Calculations on Li2TeI3Br3 (Cm, #8) with MVS (remark: doubtful) yield an electron effective mass of 1.12 electron masses.

With LAK, we obtain for CdZn2SeTe2 (I-4m2, #119) a hole mass (harmonic mean over directions) of 0.262 m_e.

Calculations on BaCu4As2 (Cmmm, #65) (P = 10 GPa) with DFT-r2SCAN yield a lowest optical phonon at the zone centre (negative if imaginary) of 47.51 cm⁻¹.

With PET-OMAD-S (machine-learned potential), we obtain for LiMgCuSn (F-43m, #216) a lowest optical phonon at the zone centre (negative if imaginary) of 123.8 cm⁻¹.

With DFT-r2SCAN, we obtain for FePtMnNi5 (P4/mmm, #123) a lowest optical phonon at the zone centre (negative if imaginary) of 114.6 cm⁻¹.

Calculations on Cu2CdSiSe4 (Pmn21) (+2.25% shear strain between [100] and [001]) with PET-OMat-S (machine-learned potential) yield an energy relative to the unstrained cell of 0.766 meV/atom and a shear stress of 0.482 GPa.

With DFT-PBEsol, we obtain for LaNi3Rh2 (Cmmm, #65) an electron-phonon coupling constant λ of 0.390 and an electrons' mean free path at 300 K of 3.935 nm.

Calculations on gamma-GaSe (R3m, #160) (shear strain of +4.5% between the [11-20] and [1-100] directions) with PET-OMAD-S+D3(BJ) (machine-learned potential) (remark: without LO-TO splitting) yield a highest zone-center phonon of 307 cm⁻¹. Experimentally, unstrained GaSe (γ, R3m) has a highest zone-centre phonon of 307.4 cm⁻¹ (single crystal, 298 K, A1 mode, Raman scattering).

Calculations on LiInSe2 (R-3m, #166) with MACE-MPA-0 (machine-learned potential) yield a formation energy of -0.81 eV per atom.

Calculations on Pt2Fe7 (P-31m, #162) with PET-OMat-S (machine-learned potential) yield a volume of 13.0 Å³ per atom.

With DFT-r2SCAN, we obtain for InS (Pnnm) (+0.5% biaxial strain in the (001) plane) a lattice constant a of 4.719 Å, a lattice constant b of 10.73 Å, a lattice constant c of 3.958 Å, a density of 4.870 g/cm³, a mean distance to the nearest neighbour of 2.531 Å and a shortest distance from S to its first shell of neighbours of 2.531 Å. Measurements on InS (Pnnm) find a = 4.443, b = 10.642, c = 3.94 Å (diffraction, on the paper's own axes). Measurements on unstrained InS (Pnnm) find a density of 5.18 g/cm³.

With TASK, we obtain for Mg3Sb2 (P-3m1, #164) (+1% strain applied along the [0001] axis) a theoretical band gap of 1.51 eV. In experiments on unstrained Mg3Sb2 (α, P-3m1), the band gap is 0.82 eV (298 K).